Simulation summary

MnGa4 (Im-3m), -3% uniaxial strain along [110] by MS2 → density of states within about 0.4 eV of the Fermi energy 0.247 states/eV per atom, highest spin magnetic moment among all atomic sites 1.301 μB, energy difference ΔE with respect to the unstrained lattice 8.799 meV per atom, σ_uniaxial (tensile > 0) -5.499 GPa [experiment: MnGa4 (Im-3m): ordered moment = 0.8 μB (for Mn, at 1.5 K, by neutron powder diffraction, on a polycrystal)]
AsSbSeTe2, 2D form by HSEsol → ionization energy 5.33 eV
SnSi3C2Ge2 (No. 25), +1% biaxial strain in the (001) plane by r2SCAN meta-GGA → density of states within about 0.2 eV of the Fermi energy 0.204 states/eV per atom, energy difference ΔE with respect to the unstrained lattice 1.963 meV per atom, mean in-plane stress (negative in compression) 1.894 GPa
Cr4GaS8 (No. 216), on the lattice of V4GaS8 by DFT (PBE) → magnetization M 0.84 μB/atom
Fe3Ni5 (No. 25), -1% biaxial strain in the (001) plane by MEAM (force field) → energy difference ΔE with respect to the unstrained lattice 2.084 meV per atom, mean in-plane stress (negative in compression) -2.953 GPa
Y2SSe2 (No. 187) by DFT (PBEsol) → unit-cell parameter a 4.325 angstrom, c-axis lattice parameter 8.937 angstrom, ρ 4.219 g cm⁻³, average nearest-neighbor distance 2.738 angstrom, shortest Y–neighbor distance in the first coordination shell 2.497 angstrom, longest Y–X distance (X = first-shell neighbor) 2.968 angstrom
CaF2-type PtGa2, +1.6% biaxial strain in the (001) plane by DFT (PBE) → mean atomic volume 18.2 Å^3/atom [experiment: unstrained PtGa2 (Fm-3m): volume = 17.21 Å³/atom (diffraction)]
tantalum pentoxide (Ta2O5) (No. 65), +3% uniaxial strain along [001] by MACE-MPA-0 (machine-learned potential) → mean atomic volume 14.5 Å^3/atom [experiment: unstrained Ta2O5 (Pmmm): volume = 12.73 Å³/atom (diffraction)]